Calculations on 3C-GaP with GW (G₀W₀@PBE) yield a calculated bandgap energy of 2.2 eV. When it is measured, the band gap is 2.26 eV (zinc blende, indirect).

With LDA, we obtain for Si$_4$CSn$_3$ [Pm] ([100] axis strained uniaxially by +1.6%) a calculated bandgap energy of 0.0 eV.

Calculations on ZrNbP [Pnma] (biaxial ε$_∥$ = -1.2%, (001) plane) with PBEsol yield a calculated bandgap energy of 0.0 eV.

With HSE06@PBE, we obtain for GaAl$_3$O$_6$ [R3] (biaxial ε$_∥$ = +1.5%, (0001) plane) a calculated bandgap energy of 6.7 eV. Experiment gives GaAl3O6 (alloy, R-3c) a band gap of 7.88 eV (film, XPS energy-loss onset).

Calculations on MgZnO2 [P4/mmm] with GW (G₀W₀@PBE) yield a calculated bandgap energy of 3.1 eV. As measured, Mg0.5Zn0.5O (alloy) has a band gap of 4.5 eV (film).

Calculations on CdZnO$_2$ [P3m1] with HSE06 yield a calculated bandgap energy of 1.4 eV.

With vdW-DF-cx, we obtain for LiAgGeO3 [Pmm2] (-1% uniaxial strain along [001]) a calculated bandgap energy of 0.6 eV.

Calculations on a nanosheet of PbSe (in-plane ε$_{xx}$ = ε$_{yy}$ = -2%) with LDA yield a calculated bandgap energy of 0.9 eV.

With RPBE, we obtain for LiCa2LuTi4O12 [I4/mmm] (at 4 GPa) a calculated bandgap energy of 2.1 eV.

With rev-vdW-DF2, we obtain for a nanosheet of InSbTe$_3$ a calculated bandgap energy of 0.0 eV.

With r2SCAN, we obtain for HfSn$_3$O$_8$ [P$\bar{4}$m2] a calculated bandgap energy of 2.1 eV.

Calculations on Ru4GeSi3 [R3] with PBEsol yield a calculated bandgap energy of 0.2 eV.

With PBEsol, we obtain for ZrPd$_6$Ge$_3$Si$_3$ [P$\bar{6}$m2] a calculated bandgap energy of 0.0 eV.

With HSE06, we obtain for a nanosheet of InTe a calculated bandgap energy of 2.0 eV.

With r2SCAN+D3(BJ)-ATM, we obtain for Mo$_4$Se$_5$Te$_3$ [Pm] a calculated bandgap energy of 0.9 eV.

Calculations on TiIrCoAl [P4mm] with PBE yield a calculated bandgap energy of 0.0 eV.